DFT results

According to PET-OMat-S (machine-learned potential), rhombohedral GeNi2Sr (R-3m) has a G_VRH of 30.31 GPa, a Hill-averaged Young's modulus of 79.31 GPa, a second-order elastic constant C11 of 167.9 GPa, a second-order elastic constant C12 of 77.17 GPa, a second-order elastic constant C13 of 20.49 GPa and a second-order elastic constant C33 of 95.84 GPa.

Experimentally, SSeSn (alloy, P-3m1) has a band gap of 1.59 eV (nanostructure, diffuse reflectance). According to hybrid DFT (HSE06), the point defect As_{Se} in orthorhombic SSeSn (I212121) (10% As) has a theoretical maximum bandgap in the neighbourhood of the Fermi energy of 1.837 eV, a theoretical occupied-unoccupied gap of 1.837 eV, a net spin magnetisation per cell of 1 μ_B and a maximum spin magnetic moment on a single atom of 0.546 μ_B.

At the DFT (LDA) level, the point defect Te_{Cd}[0] (site 1 of 2) in rhombohedral Cd4HgTe6Zn (R3) (24-atom cell, from the pure elements) (remark: doubtful: it includes the strain energy of another functional's geometry) shows an E_f of 2.01 eV.

At the DFT (r2SCAN) level, the (10-10) trigonal Al2MoTi3 surface (P-3m1) (3.9 Å film) shows a mean distance to the closest neighbouring atom of 2.647 Å, a separation of the film's two opposite outermost atomic planes of 2.488 Å and a minimum distance between any two atoms of 2.623 Å.

At the PET-OMat-S (machine-learned potential) level, the point defect V_{Pb}[0] (next to 5 S) in monoclinic Pb6S4SeTe (Cm) (36-atom cell, from the pure elements) (remark: doubtful: it includes the strain energy of another functional's geometry) shows an E_f of 1.94 eV.

At the hybrid DFT (HSE06) level, the point defect Si_{Ga} in trigonal Ga3Ge2O14Sr3Ta (P321) (1 in 6) shows a theoretical maximum bandgap in the neighbourhood of the Fermi energy of 5.171 eV and a theoretical occupied-unoccupied gap of 0.000 eV.

According to WC, tetragonal NbRh (P4/mmm) has an electronic density of states near the Fermi level (within about 0.2 eV) of 0.825 states/eV per atom and an avg. Fermi velocity v_F of 6.081 10⁵ m/s.

At the DFT (r2SCAN) level, the (010) surface of CdZn4Se4Te (Imm2) (6.2 Å film) shows a surface energy σ of 0.41 J m⁻².

According to hybrid DFT (HSE06), the (001) monoclinic NbO4V surface (C2/m) (18.7 Å film) has a surface energy σ of 0.72 J m⁻².

According to TM, the (0001) trigonal PdRh surface (P-3m1) (8.9 Å film) has an electronic density of states near the Fermi level (within about 0.2 eV) of 1.693 states/eV per atom.

According to DFT (PBEsol), the point defect H_{i}[0] in tetragonal BaFMnP (P4/nmm) (32-atom cell, from the pure elements) has an E_f of 0.10 eV.

At the hybrid DFT (HSE06) level, the point defect V_{Pt}[0] in monoclinic PtRu6 (C2/m) (35-atom cell) shows an electronic density of states near the Fermi level (within about 0.4 eV) of 0.823 states/eV per atom.

According to DFT (PBEsol), the point defect As_{Ge} in hexagonal ordered Mg2IrGe0.5Si0.5 (P-6m2) (1 in 4) has an electronic density of states near the Fermi level (within about 0.4 eV) of 0.230 states/eV per atom.

At the DFT (PBEsol) level, tetragonal Mn4Ti3V (P4/mmm) shows an average volume per atom of 12.4 Å^3/atom.

At the DFT (PBEsol) level, the (100) tetragonal IrTaZn2 surface (I-4m2) (4.2 Å film) shows a workfunction of 4.15 eV.

According to DFT (PBEsol), monoclinic Cd4Se5Sn (C2/m) has an electronic density of states near the Fermi level (within about 0.4 eV) of 0.129 states/eV per atom.

At the DFT (r2SCAN) level, Zr substituting for Y in LaYO3 (R-3) (1 in 6) shows a net spin magnetisation per cell of 1 μ_B and a maximum spin magnetic moment on a single atom of 0.136 μ_B.

According to DFT (PBEsol), cubic AgCs2F6Rh (Fm-3m) has a bulk modulus of 52 GPa.

According to hybrid DFT (HSE06), the point defect S_{O} (next to 4 Al) in CaTi2O4-type magnesium aluminate (4.17% S) has a theoretical maximum bandgap in the neighbourhood of the Fermi energy of 6.105 eV and a theoretical occupied-unoccupied gap of 6.105 eV.

According to r2SCAN+D3(BJ), the point defect K_{Sr} (site 2 of 2) in rhombohedral Bi2S4Sr3Te2 (R-3m) (1 in 9) (remark: doubtful: the moment doesn't fit the electron count, so bands are partly filled on this k-mesh) has a net spin magnetisation per cell of 0.556 μ_B and a maximum spin magnetic moment on a single atom of 0.149 μ_B.

At the vdW-DF2 level, the (010) monoclinic CuO3V surface (Cm) (9.4 Å film) (remark: doubtful: the gap is so narrow that the bands may be crossed or inverted) shows a theoretical direct band gap of 0.163 eV.

According to DFT (LDA), the (110) tetragonal ordered Hg0.5Zn0.5Se surface (I-42d) (10.4 Å film) has an ionisation energy of 5.69 eV.

Measurements on bulk CuInS2 (chalcopyrite, I-42d) find a band gap of 1.6 eV (single crystal, optical absorption). At the N12-SX level, the (11-20) facet of rhombohedral copper indium sulfide (CuInS2) (R3m) (5.8 Å film) shows a theoretical band gap of 1.14 eV.

At the DFT (r2SCAN) level, Pb substituting for Al in IrCuAl2 (Fm-3m) (1 in 16) shows an electronic density of states near the Fermi level (within about 0.4 eV) of 0.361 states/eV per atom.

According to DFT (PBEsol), V substituting for Ni in CuAl2-type Ta2Ni (I4/mcm) (1 in 8) has an electronic density of states near the Fermi level (within about 0.4 eV) of 0.934 states/eV per atom.

At the DFT (LDA) level, a 2D form of ordered BiSbS1.5Se1.5 (remark: doubtful) shows an ionisation energy of 5.62 eV.

At the r2SCAN+rVV10 level, the point defect Pb_{Sc} (site 2 of 2) in monoclinic In2N7Sc4Y (C2/m) (1 in 8) shows a net spin magnetisation per cell of 1 μ_B and a maximum spin magnetic moment on a single atom of 0.188 μ_B.

At the r2SCANh level, Sb substituting for Ir in ZnIrF6 (R-3) (1 in 4) shows a theoretical maximum bandgap in the neighbourhood of the Fermi energy of 1.540 eV, a theoretical occupied-unoccupied gap of 0.196 eV, a net spin magnetisation per cell of 2 μ_B and a maximum spin magnetic moment on a single atom of 0.512 μ_B.

At the DFT (PBEsol) level, the point defect V_{Cs}[0] (site 2 of 2) in monoclinic ordered CsNa1.5Li0.5As (Pm) (32-atom cell) (remark: doubtful) shows a net spin magnetisation per cell of 0.123 μ_B and a maximum spin magnetic moment on a single atom of 0.017 μ_B.

At the DFT (PBEsol) level, the (100) tetragonal ordered In0.8Al0.2P0.8As0.2 surface (I-4m2) (4.1 Å film) shows a conduction band minimum below the vacuum level of 3.68 eV.

At the PET-OMat-S (machine-learned potential) level, orthorhombic As3Fe3TaTi2 (Amm2) shows a formation energy of -0.54 eV/atom.

At the DFT (LDA) level, the (010) facet of monoclinic cobalt phosphosulfide (CoPS) (P21/c) (13.4 Å film) (remark: doubtful: it includes the strain energy of another functional's geometry) shows a surface energy σ of 1.84 J m⁻².